Simulation summary

At the isotropic Eliashberg theory in r2SCAN level, Mg3B2O2 (R-3m) (spin-orbit: if heavy) shows a superconducting critical temperature T_c from the isotropic Eliashberg equations of 10.3 K.

According to r2SCAN+rVV10, GaAlTeSe (P63mc) has an atomic volume of 28 Å³/atom.

At the hybrid DFT (HSE06) level, MgNi3O4 (I4/mmm) (remark: without scattering by spins) shows a lattice thermal conductivity along the a axis at room temperature from the Boltzmann transport equation with HSE06 of 43.65 W m⁻¹ K⁻¹, a κ_ph,b (300 K, HSE06 BTE) of 43.65 W m⁻¹ K⁻¹, a lattice thermal conductivity along the c axis at room temperature (BTE, HSE06) of 43.90 W m⁻¹ K⁻¹, an average isotopically pure lattice thermal conductivity at room temperature (BTE, HSE06) of 44.77 W m⁻¹ K⁻¹ and a lattice contribution to the thermal conductivity at room temperature, maximum over all directions (Boltzmann transport, HSE06) of 43.90 W m⁻¹ K⁻¹.

According to hybrid DFT (HSE06), GeTe2 (I-42d) has a HSE06 minimum same-k energy spacing from the lowest conduction band to the next near the conduction band minimum (up to 5 eV) of 0.00 eV.

At the r2SCAN+rVV10 level, a (21-31)-oriented surface of NiPt3Ge4Te4 (R3) (non-spin-polarized) shows a γ_surf of 1.1 J/m^2.

According to DFT (r2SCAN), LuMgF5 (P21/c) has a bulk elastic modulus of 59 GPa.

According to DFT (r2SCAN), MgNb6O16 (Cm) has a shear modulus μ of 85 GPa and a Young modulus of 219 GPa.

Experimentally, Zr2Ni (I4/mcm) has a band gap of 0 eV (a metal, no gap). At the DFT (r2SCAN) level, Zr2Ni (Fd-3m) shows a theoretical E_g of 0.0 eV.

At the DFT (r2SCAN) level, a (1 1 0)-oriented surface of Tl2HgCdO4 (P4/mmm) (remark: perhaps lowered by a distortion) shows a γ_surf of 0.1 J/m^2.

At the DFT-PBEsol level, Y4NiRh2Pd (R-3m) shows a shear modulus μ of 36 GPa and a Young modulus of 98 GPa.

According to DFT (r2SCAN), Ac2MgO4 (I4/mmm) has a formation energy of -3.4 eV per atom.

At the DFT (r2SCAN) level, Ag2AuPSe4 (Pmn21) shows an atomic volume of 24 Å³/atom.

At the r2SCAN+U level, Na4SrFe3(PO4)4 (Pm) shows an atomic volume of 12 Å³/atom.

At the Boltzmann equation in r2SCAN level, Zn2AuInTe4 (I-42m) (temperature: 300) shows a r2SCAN BTE lattice thermal conductivity at room temperature, averaged over x, y and z of 1.03 W m⁻¹ K⁻¹, a r2SCAN BTE phonon thermal conductivity κ_ph in the direction of poorest heat conduction at room temperature of 0.82 W m⁻¹ K⁻¹, a ratio of maximum to minimum directional lattice thermal conductivity at room temperature from the Boltzmann transport equation with the r2SCAN functional of 1.38, a mean relative phonon linewidth at room temperature (BTE, r2SCAN) of 4.46 % and a wave-like tunneling fraction of the lattice thermal conductivity at room temperature from the Boltzmann transport equation with r2SCAN of 9.26 %.

According to DFT (r2SCAN), a (2 0 1)-oriented surface of Hf2ReB2 (P4/mbm) has a γ_surf of 3.1 J/m^2.

At the r2SCAN+rVV10 level, Dy2MgTiO6 (P21/c) shows a density ρ of 7.36 g/cm³ and an energy above the convex hull of competing phases of -21 meV/atom.